DFT results

crystal; symmetry; case; observed; functional; result
Ti2VO5; C2/c; -; -; PBEsol+U, on the structure from r2SCAN+U, of the electrons alone, at long wavelengths; "birefringence Δn 0.778; refractive index 3.443"
YMg2In3; Pmmm; spin-orbit: if heavy; -; isotropic Eliashberg theory in r2SCAN; T_c (iso. Eliashberg, r2SCAN, incl. any SOC correction) 1.1 K
Sr3Rh(CN)3; P63/m; temperature: 300, mass of: Rh, mass: 58.9; -; Boltzmann equation in r2SCAN, with Rh's mass set to 58.9; "average lattice thermal conductivity at 300 K (BTE, r2SCAN) with the atomic mass of one element changed 1.81 W/m-K; largest principal value of the r2SCAN BTE lattice thermal conductivity tensor at 300 K with the mass of one element artificially altered 2.55 W/m-K; r2SCAN BTE phonon thermal conductivity κ_ph in the direction of poorest heat conduction at 300 K, with one element assigned a different mass 1.43 W/m-K; r2SCAN-BTE phonon thermal conductivity anisotropy factor (highest/lowest direction) at 300 K after changing the atomic mass of one element 1.78; r2SCAN BTE isotope-pure κ_ph at T = 300 K, averaged over directions, with one element assigned a different mass 1.81 W/m-K; mean relative phonon linewidth at 300 K (BTE, r2SCAN, one element's mass changed) 5.10 %"
Mg2Ga2Te2S3; P-3m1; -; -; HSE06, on the structure from r2SCAN+rVV10, of the electrons alone, at long wavelengths; "Δn (HSE06) 0.188; refractive index n (HSE06) 2.507"
Mg2Si; Fm-3m; temperature: 300; thermal conductivity 7.9 W/(m K) (300 K); HSE06; lattice thermal conductivity along the c axis at 300 K (BTE, HSE06) 11.63 W/m-K
LuMn6AlGe5; P-6m2; -; -; r²SCAN; "rigidity modulus 80 GPa; E-modulus 185 GPa"
KLaI4; P2/c; -; -; r²SCAN; "rigidity modulus 3 GPa; E-modulus 8 GPa"
Ca4CdTl3; I4/mmm; -; -; r²SCAN; bulk elastic modulus 37 GPa
Cs2P2S6; Immm; -; -; HSE06; calculated band-gap energy 2.91 eV
YAgPb; P-62m; (11-22) facet; -; r²SCAN; surface formation energy 1.06 J/m^2
murchisite (Cr5S6); P-31c; (2-1-14) surface; -; r²SCAN; WF 4.58 eV
yavapaiite-type BaHf(PO4)2; -; -; -; TASK; calculated E_g^dir − E_g (TASK) 0.02 eV
Sr3LaTa3O12; R3m; -; -; HSE06; net spin moment 0.00 μ_B/atom
ScTi4N5; I4/m; -; -; r²SCAN; "density ρ 5.19 g cm⁻³; energy above the convex hull of competing phases 16 meV per atom; atomization energy per atom 6.65 eV atom⁻¹; Fermi-level density of states 0.40 per eV per atom"
Sc2TiO5; Cmcm; -; -; G0W0@r2SCAN; calculated minimum direct gap minus fundamental gap from G0W0 with spin-orbit coupling 0.08 eV
Ca2CuIn3; Cm; -; -; r²SCAN; "r2SCAN square-wire resistivity ρ (w = 8 nm, T = 300 K, any SOC correction included) 41.0 μΩ cm; r2SCAN Drude scattering time τ of electrons at 300 K, including any SOC correction 10.8 fs; phonon-limited resistivity at 77 K from the Ziman formula (r2SCAN, including any spin-orbit correction) 5.68 μΩ cm; plasma frequency (r2SCAN, with any SOC correction) 4.00 eV; phonon-limited TCR at 300 K (r2SCAN, including any SOC correction) 0.347 % per K; r2SCAN electrical resistivity anisotropy ratio (max/min, including any SOC correction) 1.72"
Bi12ZrO20; I23; -; -; r2SCANh; "high-frequency relative permittivity 5.40; lowest zone-center optical phonon frequency 37 cm-1; ω_max(Γ) with LO–TO splitting 689 cm-1"
BaRh2; Fd-3m; (100) facet; -; r²SCAN; WF 2.73 eV
NbMo7; P4/mmm; -; -; r²SCAN; electrical resistivity due to phonon scattering at 300 K in the direction of highest conductivity (r²SCAN plus any spin-orbit coupling correction) 6.75 μΩ cm
Hf4GaC2; Cmcm; (011) surface; -; r²SCAN; surface formation energy 2.32 J/m^2
ScZr4Te8; C2/m; -; -; r2SCAN, from the Fermi surface; average Drude plasma frequency 2.31 eV
La3GaO6; Cmc21; temperature: 900, carriers: electrons, doping: 19; -; r²SCAN; longitudinal modulus M passed to AMSET 187 GPa
RbY3Te4; P63/mmc; -; -; r2SCAN+rVV10; ΔE_f -1.60 eV atom⁻¹
Mg2ZnSe2S; Cmc21; -; -; r²SCAN; high-frequency dielectric constant ε_∞ (r2SCAN) 4.63
CaPb2O3; Pnma; -; -; r²SCAN; "κ_L along a at 300 K (BTE, r2SCAN) 1.77 W/m-K; lattice thermal cond. κ_latt ∥ b (T = 300 K, r2SCAN, Boltzmann eq.) 7.18 W/m-K; lattice thermal conductivity along [001] at 300 K obtained by solving the BTE with r2SCAN force constants 2.18 W/m-K; Λ at κ_cum/κ_L = 0.5 (r2SCAN phonon BTE, 300 K) 23.4 nm; average LTC at 300 K excluding isotope scattering, from r2SCAN Boltzmann transport calculations 3.73 W/m-K; Γ_4ph/Γ_total of heat-carrying phonons at 300 K (r2SCAN, BTE) 8.1 %"
CaCu6Ge2; P4/mmm; -; -; r2SCAN, from the optical spectrum; free-carrier plasma frequency ω_p 5.71 eV
zircon-type ScPO4; I41/amd; -; -; HSE06; ΔE_f -3.06 eV atom⁻¹
TiPtZn2; F-43m; -; -; r²SCAN; ΔE_f -0.60 eV atom⁻¹
TaGe; P213; -; -; r²SCAN; net spin moment 0.00 μ_B/atom
La2Ga2Sn3; C2/m; -; -; r2SCAN, quasi-harmonic to first order; "r²SCAN orientation-averaged coefficient of linear thermal expansion at 300 K 14.54 10⁻⁶/K; average linear thermal expansion coefficient from 300 to 1000 K calculated with r2SCAN 15.1 10⁻⁶/K; average Grüneisen parameter at 300 K (r2SCAN) 1.52; r2SCAN thermal pressure coefficient at 300 K 2.25 MPa/K"
La3ZrPd12; Im-3m; (110) facet; -; r²SCAN; WF 2.97 eV
Zn2TiO4; P4322; -; -; r2SCAN with the gap of HSE06, with independent particles; "optical constant k of the film at 532 nm 0.00; n_film(532 nm) 2.17"